Computed values

With GGA-PBE, we obtain for a sheet of Bi2Te3 an ionisation energy of 5.45 eV.

Calculations on titanium orthosilicate (space group F-43m) with r²SCAN (remark: doubtful) yield a hole effective mass mh* harmonically averaged over directions of 1.660 m0.

Calculations on BaPd2P2 (space group P4/mmm) with GGA-PBEsol yield a formation enthalpy of -0.86 eV atom⁻¹.

Calculations on In2AlPAs2 (space group Cm) with LDA yield an effective mass of electrons of 0.05 m0.

With GGA-PBEsol, we obtain for AgBiS2 (space group R-3m) a lowest Γ-point phonon frequency excluding acoustic modes (imaginary reported as negative) of 69.60 cm-1.

Calculations on MnFePd (space group I4mm) (in the unit cell of MnFeNi) with vdW-DF-cx yield a magnetic moment of 0.00 Bohr magnetons per atom.

With BLYP, we obtain for Ti2PtNiSi2 (space group Pmn2_1) (under biaxial strain of +1.5% in the (010) plane) an electronic DOS in a window of about ±0.4 eV centered on the Fermi energy of 0.600 states/eV per atom, a ΔE vs. the undeformed cell of 6.014 meV atom⁻¹ and a mean biaxial stress (tension positive) of 4.159 GPa.

Calculations on ordered Cs1.5K0.5AgBi (space group Pm) with GGA-PBE yield a calculated Eg of 0.71 eV.

Calculations on ordered SrZr0.5Ti0.5O3 (space group Fm-3m) with GGA-PBE yield a volume of 13.4 A^3/atom.

Calculations on SrAg2Si2 (space group I4/mmm) with PBE+D3 yield a volume of 19.9 A^3/atom. In experiments on SrAg2Si2 (I4/mmm), the volume is 20.11 Å³/atom (diffraction).

With HSE, we obtain for a sheet of Ti2S3Se a calculated Eg of 1.22 eV.

Calculations on Ta3Al5 (space group P4/mmm) with GGA-PBE yield an electronic DOS in a window of about ±0.2 eV centered on the Fermi energy of 0.445 states/eV per atom, a shear modulus (VRH average) of 66.33 GPa, an E_Hill of 172.1 GPa, an elastic modulus C11 of 192.6 GPa, an elastic modulus C12 of 154.4 GPa and an elastic modulus C13 of 93.70 GPa.

With MACE-MPA-0 (machine-learned potential), we obtain for Sc2AlN3 (space group P-3m1) (P3m1 order with 17% unlike pairs) a formation enthalpy of -1.66 eV atom⁻¹.

Calculations on In2Ga2AsSb3 (space group R3m) with PET-OMAD-S (machine-learned potential) yield an elastic modulus C44 of 19.65 GPa, a Poisson's ratio (Voigt–Reuss–Hill average) of 0.294, an empirically predicted hardness HV of 3.302 GPa, a longitudinal acoustic velocity (polycrystalline average) of 3.661 km/s, a polycrystalline shear wave velocity of 1.978 km/s and a Debye temperature from elastic constants of 211.4 K.

With GGA-PBE, we obtain for MoWO5 (space group I4mm) a density ρ of 4.739 g/cm^3, a ⟨dNN⟩ of 1.882 angstrom, a unit-cell parameter a of 5.265 angstrom, a c-axis lattice parameter of 9.098 angstrom and an avg. NN distance at the Mo site (5 neighbors) of 1.904 angstrom.

With GGA-PBEsol, we obtain for LiBiHfTiO6 (space group F-43m) a lowest Γ-point phonon frequency excluding acoustic modes (imaginary reported as negative) of -273.8 cm-1.